Calculated properties

NaHoTi2O6 (sodium holmium titanium oxide) (space group Pbcm, No. 57) by DFT (r2SCAN) (remark: 4f moments left out) -> magnetic moment per atom 0.00 μ_B/atom
marcasite-type osmium diphosphide, temperature: 300 by Boltzmann equation in PBEsol -> isotropic average of κ_ph at T = 300 K from the Peierls-Boltzmann equation at the PBEsol level 43.92 W/(m·K)
SbBO4 (space group I41/amd, No. 141) by DFT (r2SCAN) -> static dielectric constant κ 11.9
Ba3HgTe2F4 (space group I-4m2) by HSE06 with spin-orbit coupling -> single-axis share of the spin texture at the conduction band minimum in HSE06 50 %, CB-edge spin splitting Δ_c from HSE06 10 meV, bandgap calculated using HSE06 with SOC 1.84 eV, VBM spin splitting (HSE06) 5 meV, α_R (CBM, HSE06) 0.39 eV Å, HSE06 valence-band-edge Rashba constant 0.23 eV Å
yttrium sesquioxide (space group R-3c, No. 167), temperature: 300 by DFT (r2SCAN) -> maximum directional lattice thermal conductivity at 300 K from the Boltzmann transport equation with r2SCAN 13.72 W/(m·K), direction-averaged phonon thermal conductivity of the isotopically pure crystal at 300 K from the Boltzmann transport equation with r2SCAN 13.34 W/(m·K), r2SCAN BTE 4ph share of heat-carrying phonon scattering at T = 300 K 3 %, MFP below which phonons contribute 50% of κ_lat at 300 K (r²SCAN, BTE) 92.5 nm
Mg9Se8I2 (space group P-3m1) by r2SCAN+rVV10 -> mean atomic volume 22.3 Å^3/atom
GeBrF (space group P212121) by r2SCAN+rVV10 -> E_f -1.37 eV/atom
TiGeO4 (space group P2/c) by DFT (r2SCAN) (remark: without LO-TO splitting) -> highest phonon wavenumber at q = 0 (without LO–TO splitting) 808 cm⁻¹
KNi2CoO6 (potassium nickel cobalt oxide) (space group Cmcm, No. 63) by Boltzmann equation in r2SCAN+U -> average lattice thermal conductivity at 300 K from the Boltzmann transport equation with r2SCAN+U 36.34 W/(m·K), off-diagonal share of the phonon thermal conductivity at 300 K in an r2SCAN+U BTE calculation 2 %
KLi3Se2 (potassium lithium selenide) (space group C2/m, No. 12) by r2SCAN+rVV10 -> static dielectric constant κ 10.4
Bi2CdS4 (bismuth cadmium sulfide) (space group C2/m, No. 12) by r2SCAN+D4 -> conduction-band effective mass 0.32 mₑ
BaSbS3 (space group P21/c, No. 14) by r2SCAN with independent particles and HSE06's gap, where absorption reaches 1 per μm (remark: by direct transitions alone, 0.08 eV above the indirect gap) -> photon energy at which the absorption coefficient reaches 1 μm⁻¹ 2.86 eV
BiRb2SbTe4 (space group P2/m, No. 10) by r2SCAN+rVV10 (remark: without LO-TO splitting) -> highest phonon wavenumber at q = 0 (without LO–TO splitting) 145 cm⁻¹
CuP4S3Br (space group P-1, No. 2) by r2SCAN+rVV10 -> E_f -0.26 eV/atom
Y2C2I (space group C2/m, No. 12) by r2SCAN+rVV10 -> E_f -0.83 eV/atom
Hf2SbTe (space group P-6m2, No. 187) by isotropic Eliashberg theory in PBEsol -> isotropic Eliashberg T_c 0.7 K
Li2CuAl2 (space group I41/amd) by DFT-PBE -> crystallographic density D_x 2.70 g cm⁻³, energy above the lowest-energy combination of other phases 113 meV per atom, atomisation energy per atom 2.81 eV/atom, Fermi-level density of states 0.39 per eV per atom
HgSiO3 (space group R-3, No. 148) by DD-r2SCANH with spin-orbit coupling -> E_g^dir − E_g (DD-r2SCANH) 0.11 eV
CaSn2O5 (calcium tin oxide) (space group Cmcm, No. 63) by DFT (r2SCAN) -> E_f -2.17 eV/atom
AcGaO3 (actinium gallium oxide) (space group Cm, No. 8) by PBEsol, of the electrons alone, at long wavelengths -> refractive index 2.078, birefringence Δn 0.099
Ga5Pr3O12 garnet by DFT (r2SCAN) -> crystallographic density D_x 6.40 g cm⁻³, energy above the lowest-energy combination of other phases -18 meV per atom; vs experiment: density 6.4 g/cm³ (garnet)
RbSbF6 (space group R-3) by DFT (r2SCAN) -> mean atomic volume 16.1 Å^3/atom
NaZnCo2O4 (sodium zinc cobalt oxide) (space group Imma, No. 74) by DFT (r2SCAN) -> mean atomic volume 9.4 Å^3/atom
Cd2PI (space group Pna21, No. 33) by r2SCAN, at 0 K, by one route -> P_s 0.2 μC/cm²
SrTe2Cl (space group Cmcm, No. 63) by r2SCAN+rVV10 -> E_f -1.54 eV/atom
arsenolite (arsenious oxide) (space group Fd-3m, No. 227) by r2SCAN+D4 -> crystallographic density D_x 3.96 g cm⁻³, energy above the lowest-energy combination of other phases 9 meV per atom; vs experiment: density 3.86 g/cm³ (cubic)
intermetallic ScZr (space group Pmmn, No. 59) by DFT (r2SCAN) -> E_f 0.01 eV/atom
baria (space group P63/mmc, No. 194) by r2SCAN+rVV10 -> mean atomic volume 24.6 Å^3/atom
AlMoB MAB phase by PBEsol, Reuss's bound at 300 K -> PBEsol Reuss bulk modulus K_R at 300 K 210.9 GPa; vs experiment: bulk modulus 232.9 GPa (layered orthorhombic AlMoB, ceramic, 300 K, resonant ultrasound spectroscopy)
stibioclaudetite (SbAsO3) (space group P21/c) by r2SCAN+rVV10 -> mean atomic volume 16.3 Å^3/atom; vs experiment: volume 16.33 Å³/atom (diffraction)
Sr2HfSnO6 (strontium hafnium tin oxide) (space group P21/m, No. 11) by DD-r2SCANH with spin-orbit coupling -> E_g^dir − E_g (DD-r2SCANH) 0.06 eV
SnGeSe3 (space group Cmc21, No. 36) by HSE06 with spin-orbit coupling -> computed band gap 1.63 eV